First-principles data

At the vdW-DF3-opt2 level, rock-salt CsF in Fm-3m shows a shear modulus (isotropic average) of 11.0 GPa, an effective isotropic Young modulus Y of 29.0 GPa, a polycrystalline Poisson's ratio ν of 0.320, a C11 of 55.0 GPa, a C12 of 12.8 GPa and a C13 of 12.8 GPa. Measurements on it find a shear modulus of 9.61 GPa (NaCl structure, polycrystal, 298 K, Voigt-Reuss-Hill average of single-crystal constants, from single-crystal elastic constants), a Young's modulus of 25.41 GPa (NaCl structure, polycrystal, 298 K, Voigt-Reuss-Hill average of single-crystal constants, from single-crystal elastic constants), a Poisson's ratio of 0.323 (NaCl structure, polycrystal, 298 K, Voigt-Reuss-Hill average of single-crystal constants, from single-crystal elastic constants), a C11 of 44.06 GPa (NaCl structure) and a C12 of 13.8 GPa (NaCl structure). At the vdW-DF3-opt2 level, InZr2C MAX phase in P63/mmc shows a C33 of 225 GPa, a C44 of 76.2 GPa and a C66 of 96.3 GPa. According to revTPSS, fangite (Tl3AsS4) has an average volume per atom of 28 Å3/atom. Measurements on it find a volume of 27.39 Å³/atom (diffraction). At the SCAN level, α-CdSO4 shows a formation energy of -1.6 eV atom⁻¹. When it is measured, the formation enthalpy is -926.17 kJ/mol, or -1.5999 eV/atom (298 K). At the PBE+D3 level, paraelectric CsH2PO4 shows an average volume per atom of 15 Å3/atom. Measurements on it find a volume of 14.67 Å³/atom (diffraction). According to r²SCAN, hexagonal IrSi3 in P63mc has a lattice parameter a of 4.729 Å and a lattice parameter c of 6.391 Å. Experimentally, it has a = 4.35, c = 6.63 Å (hexagonal). According to HSE06+D3, orthorhombic CuSe3Br in Pmna has a lattice parameter a of 14.199 Å, a lattice parameter b of 4.310 Å and a lattice parameter c of 7.624 Å. In experiments on CuSe3Br (Pmna), a = 14.363, b = 4.488, c = 7.696 Å (diffraction, on the paper's own axes). At the GLLB-SC level, monoclinic V2ZnBa2O8 in P21/c (with r2SCAN cell and atomic positions) shows a theoretical minimum direct band gap of 5.50 eV. According to PBE0, ferroelectric NaNO2 (remark: the highest polar mode's) has a TO phonon wavenumber at the Brillouin zone centre of 1429 cm^-1. At the HSE06+D3 level, L21 AlNbNi2 shows an average volume per atom of 13 Å3/atom. According to BEEF-vdW, monoclinic EuKGeS4 in P21 (remark: without LO-TO splitting) has a highest-frequency Γ mode without LO–TO splitting of 383 cm^-1. According to PBEsol, langasite-type TaGa3Sr3Si2O14 has a lattice parameter a of 8.282 Å and a lattice parameter c of 5.068 Å. When it is measured, a = 8.293, c = 5.077 Å (single crystal, single-crystal X-ray diffraction). According to r²SCAN0, orthorhombic Na2SiO3 in Cmc21 has a formation energy of -2.6 eV atom⁻¹. In experiments on Na2SiO3 (Cmc21), the formation enthalpy is -1561.5 kJ/mol, or -2.6973 eV/atom (orthorhombic, 298 K). According to optB86b-vdW, tetragonal TlInSe2 in I4/mcm has a K_0 of 30 GPa. According to B3LYP, α-Zr has an average volume per atom of 24 Å3/atom. When it is measured, the volume is 23.28 Å³/atom (diffraction). At the r²SCAN+D4 level, C15 V2Ta in Fd-3m shows a C33 of 271 GPa, a C44 of 26.3 GPa and a C66 of 26.3 GPa. At the B3LYP level, B1 MnO shows an average volume per atom of 11 Å3/atom. Experiment gives MnO (Fm-3m) a volume of 10.99 Å³/atom (diffraction). According to MS2, roquesite (InCuS2) has an average volume per atom of 21 Å3/atom. As measured, it has a volume of 21.22 Å³/atom (diffraction). According to r²SCAN+D3, rhombohedral Rh2O3 in R-3c has a formation energy of -0.9 eV atom⁻¹. Experimentally, Rh2O3 (phase not stated) has a formation enthalpy of -91.5 kcal/mol (298 K). At the HSEsol level, alpha-IrV in Cmmm (remark: in its own antiferromagnetic order) shows a magnetization M of 0.0 μB per atom. According to revPBE+D3, L12 Pd3Sn in Pm-3m has an average volume per atom of 16 Å3/atom. Measurements on Pd3Sn (Pm-3m) find a volume of 15.61 Å³/atom (diffraction). According to vdW-DF3-opt2, orthorhombic BeSiN2 in Pna21 has a K_0 of 226 GPa. According to BEEF-vdW, monoclinic H3PO4 in P21/c has a lattice parameter a of 5.896 Å, a lattice parameter b of 4.967 Å, a lattice parameter c of 12.041 Å and an interaxial angle β of 95.00 °. At the r²SCAN level, double perovskite NbAlCa2O6 (geometry from r2SCAN plus rVV10 nonlocal correlation) (remark: of the electrons alone, at long wavelengths) shows a real part of the refractive index of 2.06 and a n_max − n_min of 0.0163. According to revPBE, NaCrSi2O6 in C2/c has a K_0 of 112 GPa. In experiments on it, the bulk modulus is 134 GPa (with a fitted pressure derivative of 2.0, by high-pressure x-ray diffraction, on a single crystal). According to LDA, cubic NbAlSr2O6 in Fm-3m has an electronic dielectric constant of 4.63. According to vdW-DF3-opt2, tetragonal Cu3Ba2O4Cl2 in I4/mmm has a local spin moment on Cu of 0.42 μB. In experiments on Cu3Ba2O4Cl2 (I4/mmm), the ordered moment is 0.61 μB (for Cu, 5 K, neutron powder diffraction). At the PBE0 level, B1 LiF shows an ε(0) of 10. In the lab, LiF (Fm-3m) shows a static permittivity of 9.04 (at lowest measured infrared frequency, infrared optical spectra). At the revTPSS level, Cu3Au-type Pt3Sc shows a magnetization M of 0.0 μB per atom. At the optB86b-vdW level, Pb3Bi(PO4)3 in Cc shows an average volume per atom of 15 Å3/atom. At the HSE06+D3 level, C14 Mn2Ta shows a local spin moment on Ta of 0.12 μB and a local spin moment on Mn of 3.74 μB. According to optB86b-vdW, monoclinic SnGeS3 in P21/c has an average volume per atom of 24 Å3/atom. When it is measured, the volume is 24.47 Å³/atom (diffraction).